Q: What does MACE-MPA-0 (machine-learned potential) give for InGaSc2O6 (R3)?
A: The volume is 12 Å³ per atom.

Q: What does PBEsol give for MoWN (R3m)?
A: The volume is 12 Å³ per atom.

Task: estimate the r2SCAN result for CdZn$_3$Mg$_2$O$_6$ (Cm).
Answer: volume 12 Å³ per atom

Q: What does PBEsol give for WNb$_7$ (Im$\bar{3}$m)?
A: The volume is 17 Å³ per atom.

Q: What does PET-OMat-S (machine-learned potential) give for Ga$_2$BaLi$_2$ (I4/mmm)?
A: The volume is 24 Å³ per atom.

Q: What does PBE give for SrFI (P4/nmm) (remark: doubtful)?
A: The volume is 30 Å³ per atom.

Experimentally, MgCl2 (P-3m1) has a volume of 22.68 Å³/atom (diffraction).
Q: What does PBE+D4 give for β-MgCl2 (P-3m1)?
A: The volume is 22 Å³ per atom.

Task: estimate the PBEsol result for W3Mo2 (C2/m).
Answer: volume 16 Å³ per atom

Q: What does PBEsol give for Ni$_3$CoSi$_8$ (Pmmm)?
A: The volume is 13 Å³ per atom.

Experimentally, K2PdBr4 (P4/mmm) has a volume of 33.79 Å³/atom (diffraction).
Q: What does revPBE give for potassium tetrabromopalladate(II) (K$_2$PdBr$_4$) (P4/mmm)?
A: The volume is 38 Å³ per atom.

Measurements on GeS (Pnma) find a volume of 20.48 Å³/atom (diffraction).
Task: estimate the rev-vdW-DF2 result for orthorhombic germanium monosulfide.
Answer: volume 21 Å³ per atom

Task: estimate the PET-OMat-S (machine-learned potential) result for W4Cr (R-3m).
Answer: volume 15 Å³ per atom

Measurements on BaTiO3 (Pm-3m) find a volume of 13.61 Å³/atom (diffraction).
Q: What does MACE-MPA-0 (machine-learned potential) give for cubic barium titanate (Pm$\bar{3}$m)?
A: The volume is 13 Å³ per atom.

Q: What does PBE give for ordered CdBeS$_{1.5}$Te$_{0.5}$ (P3m1)?
A: The volume is 22 Å³ per atom.

Experimentally, AgMg (Pm-3m) has a volume of 17.64 Å³/atom (diffraction).
Q: What does r2SCAN give for B2 AgMg?
A: The volume is 18 Å³ per atom.

Q: What does LDA give for Ge$_3$C (P$\bar{4}$m2)?
A: The volume is 16 Å³ per atom.

Task: estimate the EAM (force field) result for WAu3 (Fm-3m).
Answer: volume 17 Å³ per atom

Task: estimate the LDA result for Nb$_2$CN (R$\bar{3}$m).
Answer: volume 11 Å³ per atom

Q: What does r2SCAN give for ordered In$_{0.5}$Al$_{0.5}$P (Pmc2$_1$)?
A: The volume is 23 Å³ per atom.

In the lab, MoP (P-6m2) shows a volume of 14.35 Å³/atom (diffraction).
Task: estimate the r2SCAN result for hexagonal molybdenum phosphide.
Answer: volume 14 Å³ per atom

In the lab, RuO2 (P42/mnm) shows a volume of 10.45 Å³/atom (diffraction).
Task: estimate the PBEsol result for ruthenium dioxide (RuO$_2$) (Pa$\bar{3}$).
Answer: volume 9 Å³ per atom

Task: estimate the rev-vdW-DF2 result for monoclinic Hf2ZrSTeSe4 (#8).
Answer: volume 26 Å³ per atom

Task: estimate the SevenNet-l3i5 (machine-learned potential) result for TaSiC$_2$ (P6$_3$mc).
Answer: volume 12 Å³ per atom

Task: estimate the TPSS result for Ga$_2$Al$_3$InN$_6$ (Pm).
Answer: volume 12 Å³ per atom